- FeMo<sub>4</sub>Zr<sub>9</sub> [P6<sub>3</sub>/mmc]: DFT (r2SCAN) (remark: without LO-TO splitting) highest Γ-point phonon frequency 242 cm⁻¹
- sodium thioantimonate(III) (Na<sub>3</sub>SbS<sub>3</sub>) [P2<sub>1</sub>3]: DFT (r2SCAN) (remark: without LO-TO splitting) highest Γ-point phonon frequency 349 cm⁻¹; vs expt.: highest zone-centre phonon 334 cm⁻¹ (powder, FT-Raman)
- VMgO<sub>2</sub> [R-3m]: PBEsol+U (remark: without LO-TO splitting) highest Γ-point phonon frequency 552 cm⁻¹
- Pd8Se [I4/mmm]: DFT (r2SCAN) (remark: has imaginary modes; without LO-TO splitting) highest Γ-point phonon frequency 189 cm⁻¹
- RuNiSe<sub>4</sub> [P2<sub>1</sub>/c]: DFT (r2SCAN) (remark: without LO-TO splitting) highest Γ-point phonon frequency 259 cm⁻¹
- VO(SeO3) [P21/c]: r2SCAN+U (remark: without LO-TO splitting) highest Γ-point phonon frequency 897 cm⁻¹
- C10H14MnN8O2 [P-1]: r2SCAN+rVV10 (remark: without LO-TO splitting) highest Γ-point phonon frequency 3158 cm⁻¹
- neodymium oxide bromide (NdOBr) [P4/nmm]: DFT (r2SCAN) (remark: without LO-TO splitting) highest Γ-point phonon frequency 498 cm⁻¹
- Cu2O(SeO3) [P21/c]: DFT (r2SCAN) (remark: without LO-TO splitting) highest Γ-point phonon frequency 802 cm⁻¹; vs expt.: Cu2O(SeO3) (cubic P2_13, P213): highest zone-centre phonon 831 cm⁻¹ (single crystal, 20 K, IR reflectance)
- CrCoS<sub>3</sub> [P2<sub>1</sub>/m]: DFT (r2SCAN) (remark: without LO-TO splitting) highest Γ-point phonon frequency 391 cm⁻¹
- HfFeBa<sub>2</sub>O<sub>6</sub> [Fm-3m]: r2SCAN+U (remark: has imaginary modes; without LO-TO splitting) highest Γ-point phonon frequency 715 cm⁻¹
- In<sub>4</sub>SiS<sub>4</sub> [Cc]: r2SCAN+rVV10 (remark: without LO-TO splitting) highest Γ-point phonon frequency 518 cm⁻¹
- Mo<sub>2</sub>ZnBaO<sub>8</sub> [P-3m1]: DFT (r2SCAN) (remark: has imaginary modes; without LO-TO splitting) highest Γ-point phonon frequency 959 cm⁻¹
- PrKF<sub>4</sub> [Pnma]: DFT (r2SCAN) (remark: without LO-TO splitting) highest Γ-point phonon frequency 420 cm⁻¹
- Sr4PtO6 [R-3c]: DFT (r2SCAN) (remark: without LO-TO splitting) highest Γ-point phonon frequency 564 cm⁻¹
- SrAgVO4 [P21/m]: DFT (r2SCAN) (remark: has imaginary modes; without LO-TO splitting) highest Γ-point phonon frequency 866 cm⁻¹
- Rh<sub>3</sub>YSi<sub>2</sub> [P6/mmm]: DFT (r2SCAN) (remark: has imaginary modes; without LO-TO splitting) highest Γ-point phonon frequency 425 cm⁻¹
- AlGaBiSe<sub>4</sub> [P4/nnc]: r2SCAN+rVV10 (remark: without LO-TO splitting) highest Γ-point phonon frequency 417 cm⁻¹
- IrMnBaO<sub>6</sub> [P312]: r2SCAN+U (remark: without LO-TO splitting) highest Γ-point phonon frequency 715 cm⁻¹
- spinel Cu<sub>2</sub>GeO<sub>4</sub>: PBEsol+U (remark: without LO-TO splitting) highest Γ-point phonon frequency 757 cm⁻¹
- AgDySe<sub>2</sub> [I4<sub>1</sub>md]: DFT (r2SCAN) (remark: has imaginary modes; without LO-TO splitting) highest Γ-point phonon frequency 186 cm⁻¹
- Ca<sub>2</sub>SrAs<sub>2</sub> [P-3m1]: r2SCAN+rVV10 (remark: without LO-TO splitting) highest Γ-point phonon frequency 222 cm⁻¹
- monoclinic MnCuO<sub>2</sub>: r2SCAN+U (remark: without LO-TO splitting) highest Γ-point phonon frequency 681 cm⁻¹; vs expt.: highest zone-centre phonon 688.7 cm⁻¹ (powder, Raman scattering)
- RuCuSrO<sub>5</sub> [C2/c]: DFT (r2SCAN) (remark: has imaginary modes; without LO-TO splitting) highest Γ-point phonon frequency 687 cm⁻¹